1. B2 ScCu (Pm-3m): DFT-PBEsol crystal density 5.448 g cm⁻³, nearest-neighbor distance averaged over all atoms 2.780 Å, lattice parameter along the a axis 3.210 Å, mean distance between the scandium site and the 8 closest atoms 2.780 Å; vs experiment: a = 3.257 Å (experimental lattice constant quoted from earlier work)
2. cubic lithium antimonide, +1.6% biaxial strain in the (001) plane: DFT (r2SCAN) crystal density 3.343 g cm⁻³, nearest-neighbor distance averaged over all atoms 2.845 Å, shortest center-to-vertex distance in the Sb coordination polyhedron 2.845 Å, maximum first-shell Sb–neighbour separation r_max 2.845 Å, ε⊥ (normal to the (001) plane) -1.515 %; vs experiment: unstrained Li3Sb (β, Fm-3m): density = 3.34 g/cm³ (X-ray density)
3. ScC2 (P6/mmm, no. 191): DFT (r2SCAN) crystal density 4.570 g cm⁻³, nearest-neighbor distance averaged over all atoms 1.890 Å, lattice parameter along the a axis 2.766 Å, lattice constant c 3.784 Å, mean distance between the carbon site and the 3 closest atoms 1.597 Å
4. rock-salt sodium fluoride (Fm-3m, no. 225), -2% uniaxial strain along [110]: DFT-PBEsol crystal density 2.833 g cm⁻³, nearest-neighbor distance averaged over all atoms 2.303 Å, shortest center-to-vertex distance in the F coordination polyhedron 2.303 Å, maximum first-shell F–neighbour separation r_max 2.322 Å, mean strain normal to the load axis 0.521 %; vs experiment: unstrained NaF (villiaumite, cubic, Fm-3m): density = 2.79 g/cm³
5. AlIn3As4 (P-4m2, no. 115): DFT-PBEsol crystal density 5.204 g cm⁻³, nearest-neighbor distance averaged over all atoms 2.574 Å, lattice parameter along the a axis 4.234 Å, lattice constant c 11.95 Å, mean distance between the arsenic site and the 4 closest atoms 2.592 Å
6. MoIrCo2 (P4/mmm): DFT-PBEsol crystal density 13.74 g cm⁻³, nearest-neighbor distance averaged over all atoms 2.580 Å, lattice parameter along the a axis 3.687 Å, lattice constant c 3.609 Å, mean distance between the molybdenum site and the 12 closest atoms 2.589 Å
7. PbPdHf (F-43m, no. 216): DFT-PBEsol crystal density 12.70 g cm⁻³, nearest-neighbor distance averaged over all atoms 2.755 Å, lattice parameter along the a axis 6.361 Å, mean distance between the lead site and the 4 closest atoms 2.755 Å
8. VTa2N3 (P-6m2, no. 187): DFT (r2SCAN) crystal density 12.48 g cm⁻³, nearest-neighbor distance averaged over all atoms 2.161 Å, lattice parameter along the a axis 2.885 Å, lattice constant c 8.400 Å, mean distance between the vanadium site and the 6 closest atoms 2.116 Å
9. B3SbAs2 (Imm2): DFT-PBEsol crystal density 5.619 g cm⁻³, nearest-neighbor distance averaged over all atoms 2.094 Å, average bond length from As to its 4 closest atoms 2.085 Å, average bond length from Sb to its 4 closest atoms 2.242 Å
10. YAl2Si2 (P-3m1): DFT-PBEsol crystal density 3.369 g cm⁻³, nearest-neighbor distance averaged over all atoms 2.581 Å, lattice parameter along the a axis 4.176 Å, lattice constant c 6.496 Å, mean distance between the yttrium site and the 6 closest atoms 2.934 Å; vs experiment: a = 4.195, c = 6.581 Å (powder, X-ray diffraction)
11. wurtzite InSb (P63mc), started as Cmc21: DFT-PBEsol crystal density 5.668 g cm⁻³, nearest-neighbor distance averaged over all atoms 2.821 Å, lattice parameter along the a axis 4.599 Å, lattice constant c 7.567 Å, shortest distance between indium and a neighbouring atom 2.821 Å; vs experiment: InSb (P63mc): a = 4.571, c = 7.522 Å (nanostructure, X-ray diffraction); InSb (cubic, F-43m): density = 5.78 g/cm³
12. CuAgSi (P63/mmc, no. 194): DFT-PBEsol crystal density 7.719 g cm⁻³, nearest-neighbor distance averaged over all atoms 2.543 Å, lattice parameter along the a axis 4.183 Å, lattice constant c 5.663 Å, mean distance between the silver site and the 12 closest atoms 2.800 Å
13. Cu2AgIr (I-4m2, no. 119): DFT-PBEsol crystal density 13.20 g cm⁻³, nearest-neighbor distance averaged over all atoms 2.625 Å, lattice parameter along the a axis 3.712 Å, lattice constant c 7.801 Å, mean distance between the iridium site and the 12 closest atoms 2.670 Å
14. GeSnSSe (R3m, no. 160): DFT-PBEsol crystal density 5.504 g cm⁻³, nearest-neighbor distance averaged over all atoms 2.727 Å, lattice parameter along the a axis 3.982 Å, lattice constant c 19.93 Å, mean distance between the germanium site and the 6 closest atoms 2.773 Å
15. beryllium tungstate (BeWO4) (F-43m, no. 216): DFT-PBEsol crystal density 3.552 g cm⁻³, nearest-neighbor distance averaged over all atoms 1.641 Å, lattice parameter along the a axis 7.831 Å, mean distance between the tungsten site and the 4 closest atoms 1.777 Å
16. AlTiN2 (P-4m2, no. 115): DFT-PBEsol crystal density 3.792 g cm⁻³, nearest-neighbor distance averaged over all atoms 1.930 Å, lattice parameter along the a axis 3.170 Å, lattice constant c 4.482 Å, mean distance between the titanium site and the 4 closest atoms 1.964 Å
17. Mo (Im-3m), +0.8% biaxial strain in the (001) plane: DFT-PBEsol crystal density 10.29 g cm⁻³, nearest-neighbor distance averaged over all atoms 2.720 Å, shortest center-to-vertex distance in the Mo coordination polyhedron 2.720 Å, maximum first-shell Mo–neighbour separation r_max 2.720 Å, ε⊥ (normal to the (001) plane) -0.507 %; vs experiment: unstrained Mo (cubic, Im-3m): density = 10.2 g/cm³
18. TaZrC2 (P-6m2, no. 187): DFT-PBEsol crystal density 10.49 g cm⁻³, nearest-neighbor distance averaged over all atoms 2.250 Å, lattice parameter along the a axis 3.195 Å, lattice constant c 5.302 Å, mean distance between the tantalum site and the 6 closest atoms 2.228 Å
19. 1T-platinum ditelluride: DFT-PBEsol crystal density 10.30 g cm⁻³, nearest-neighbor distance averaged over all atoms 2.695 Å, lattice parameter along the a axis 4.047 Å, lattice constant c 5.119 Å, mean distance between the platinum site and the 6 closest atoms 2.695 Å; vs experiment: density = 10.16 g/cm³ (moncheite), a = 4, c = 5.19 Å (hexagonal)
20. Be (P63/mmc): DFT-PBEsol crystal density 1.908 g cm⁻³, nearest-neighbor distance averaged over all atoms 2.202 Å, lattice parameter along the a axis 2.259 Å, lattice constant c 3.548 Å, mean distance between the beryllium site and the 12 closest atoms 2.231 Å; vs experiment: density = 1.82 g/cm³, a = 2.29 Å (hexagonal)
21. Hg3CdS4 (Cm, no. 8): DFT-PBEsol crystal density 6.897 g cm⁻³, nearest-neighbor distance averaged over all atoms 2.539 Å, lattice parameter along the a axis 15.34 Å, b lattice parameter 4.160 Å, lattice constant c 7.193 Å, conventional unit cell angle β 117.9 degrees
22. Mg4PbGe (P4/mmm): DFT-PBEsol crystal density 4.368 g cm⁻³, nearest-neighbor distance averaged over all atoms 2.825 Å, average bond length from Pb to its 8 closest atoms 2.903 Å, average bond length from Ge to its 8 closest atoms 2.809 Å
23. Be3ZnSe4 (P-43m): DFT-PBEsol crystal density 4.657 g cm⁻³, nearest-neighbor distance averaged over all atoms 2.261 Å, lattice parameter along the a axis 5.261 Å, average bond length from Zn to its 4 closest atoms 2.390 Å, average bond length from Be to its 4 closest atoms 2.243 Å
24. TaVAl6 (Cmmm): DFT-PBEsol crystal density 5.424 g cm⁻³, nearest-neighbor distance averaged over all atoms 2.667 Å, lattice parameter along the a axis 5.361 Å, b lattice parameter 8.390 Å, lattice constant c 5.361 Å, average bond length from V to its 12 closest atoms 2.774 Å
25. B4PN3 (P-43m): DFT-PBEsol crystal density 3.317 g cm⁻³, nearest-neighbor distance averaged over all atoms 1.660 Å, lattice parameter along the a axis 3.875 Å, average bond length from P to its 4 closest atoms 1.812 Å, average bond length from N to its 4 closest atoms 1.638 Å
26. TaB (Cmcm): DFT-PBEsol crystal density 14.34 g cm⁻³, nearest-neighbor distance averaged over all atoms 2.135 Å, lattice parameter along the a axis 3.266 Å, b lattice parameter 8.647 Å, lattice constant c 3.145 Å, mean distance between the tantalum site and the 7 closest atoms 2.416 Å; vs experiment: density = 14.29 g/cm³ (orthorhombic, X-ray density), a = 3.276, b = 8.669, c = 3.157 Å (diffraction, on the paper's own axes)
27. cubic potassium antimonide: DFT-PBEsol crystal density 2.737 g cm⁻³, nearest-neighbor distance averaged over all atoms 3.611 Å, lattice parameter along the a axis 8.340 Å, mean distance between the potassium site and the 8 closest atoms 3.611 Å; vs experiment: density = 2.59 g/cm³ (cubic, BiF3 type, X-ray density), a = 8.49 Å
28. LiMg7 (P-6m2): DFT-PBEsol crystal density 1.671 g cm⁻³, nearest-neighbor distance averaged over all atoms 3.112 Å, average bond length from Mg to its 12 closest atoms 3.146 Å, average bond length from Li to its 12 closest atoms 3.138 Å
29. K4SeS (P4/mmm, no. 123): DFT-PBEsol crystal density 2.151 g cm⁻³, nearest-neighbor distance averaged over all atoms 3.205 Å, average bond length from S to its 8 closest atoms 3.195 Å, average bond length from Se to its 8 closest atoms 3.255 Å
30. L10 PdAg: DFT-PBEsol crystal density 11.47 g cm⁻³, nearest-neighbor distance averaged over all atoms 2.782 Å, average bond length from Ag to its 12 closest atoms 2.799 Å, average bond length from Pd to its 12 closest atoms 2.799 Å
31. InGaN2 (I-42d, no. 122): DFT-PBEsol crystal density 6.647 g cm⁻³, nearest-neighbor distance averaged over all atoms 2.006 Å, lattice parameter along the a axis 4.763 Å, lattice constant c 9.362 Å, mean distance between the gallium site and the 4 closest atoms 1.956 Å
32. CuLi3 (Pm-3m, no. 221): DFT-PBEsol crystal density 2.378 g cm⁻³, nearest-neighbor distance averaged over all atoms 2.752 Å, lattice parameter along the a axis 3.891 Å, average bond length from Li to its 12 closest atoms 2.752 Å, average bond length from Cu to its 12 closest atoms 2.752 Å